Computed values

Compound; Space group; Theory; Volume [Å³ per atom]; measured
PuNb2O8; C2/m; r²SCAN+U; 12.6; -
Rh5Zn4Al; P4/mmm; r²SCAN; 13.3; -
LiAg5Cl8; I-4; r²SCAN; 22.1; -
RaCe2Te3; P-3m1; r²SCAN+rVV10; 36.9; -
Y6Ru2Cu; Immm; r²SCAN; 25.0; -
SbOBr; C2/m; r²SCAN+rVV10; 23.7; -
Zr2CuZn6; P-3m1; r²SCAN; 15.7; -
CaCr(PO4)2; P-3; r²SCAN+U; 11.3; -
C16H26Cl4N2O8Pt; P-1; r²SCAN+rVV10; 9.5; -
Ni6GaGe; P4/mmm; r²SCAN; 11.1; -
Mg2RhIn2; Ibam; r²SCAN; 21.5; -
K3Ho2ScTe6; C2/m; r²SCAN+rVV10; 33.7; -
Ho2Cu2In; P4/mbm; r²SCAN; 20.5; -
VFeSi; Amm2; r²SCAN; 12.2; -
Li2Ni3(P2O7)2; P21/c; r²SCAN+U; 10.7; volume = 10.59 Å³/atom (298 K, diffraction)
SrPd2Zn2; I4/mmm; r²SCAN; 19.7; -
CsTl2ZnF5; I4/mcm; r²SCAN; 19.6; -
K3Ce2YO6; C2/m; r²SCAN+U; 17.3; -
KNiFeF6; P312; r²SCAN+U; 15.3; -
RuSi; Immm; r²SCAN; 13.3; -
Ag2MnInS4; I-4; r²SCAN; 23.1; -
Y2CoP; Amm2; r²SCAN; 20.6; -
CsRb2PuF6; P21/c; r²SCAN+U; 23.2; -
Ba2SeO5; I4mm; r²SCAN; 17.1; -